Formula & Space group & System & Theory & Result & experiment \\
\hline
Zn3MnS4 & #26 & - & r²SCAN & largest site-resolved magnetic moment 4.12 Bohr magnetons; spontaneous magnetization 0.00 T; energy by which FM order is favored over the best competing order -113 meV per magnetic atom & - \\
CoVO4 & Imma & no spin & r²SCAN+U & ρ_calc 5.14 g/cm³ & - \\
Rb2SF6 & P-3m1 & - & a learned potential, on a structure that the potential relaxed and DFT didn't & mean atomic volume of the structure optimised with a machine-learned potential and not with DFT 15.36 Å³/atom; formation energy from a machine-learning potential on its own relaxed structure without DFT relaxation -2.135 eV/atom; energy relative to competing phases from a machine-learning potential, on a geometry optimized with the potential but not with DFT 120 meV/atom & - \\
ThRh6SbAs3 & P-6m2 & - & r²SCAN & theoretical E_gap 0.00 eV & - \\
Heusler ScPd2Sn & - & - & GGA-PBE & theoretical E_gap 0.00 eV & band gap = 0 eV (BiF3 type, a metal, no gap) \\
K2Pt & Fm-3m & - & HSE & theoretical E_gap 2.25 eV & - \\
Li2CoOS & #26 & - & r²SCAN & ρ_calc 3.47 g/cm³; cohesive energy Ec 4.10 eV/atom & - \\
LiFe(TeO3)2 & P3 & - & r²SCAN+U & volume 14.1 Å³/atom & - \\
SrMnTeO6 & #149 & - & r²SCAN & ρ_calc 5.02 g/cm³; energy relative to the most stable decomposition products -69 meV/atom; cohesive energy Ec 4.75 eV/atom & - \\
NiMn2Se4 & C2/m & - & r²SCAN+rVV10 & ρ_calc 5.97 g/cm³; cohesive energy Ec 3.83 eV/atom; N(EF) 0.495 per eV per atom & - \\
FeTi2O5 & Cc & - & r²SCAN+U & volume 10.7 Å³/atom & FeTi2O5 (Cmcm): volume = 11.62 Å³/atom (diffraction) \\
K4Ni3F12 & #123 & - & r²SCAN+U & magnetic moment per atom 0.00 μ_B/atom & - \\